## NaAuSe (P4/nmm, No. 129)
PET-OMat-S (machine-learned potential) results
mean atomic volume: 22.0 Å³ per atom

## WMoTe4 (P-6m2)
rev-vdW-DF2 results
mean atomic volume: 25.4 Å³ per atom

## In$_5$BN$_3$P$_3$ (Cm, No. 8)
PBE results
mean atomic volume: 19.0 Å³ per atom

## hcp metallic silver, initial structure: hcp
LDA results
mean atomic volume: 16.3 Å³ per atom
experiment: volume 17.81 Å³/atom (diffraction)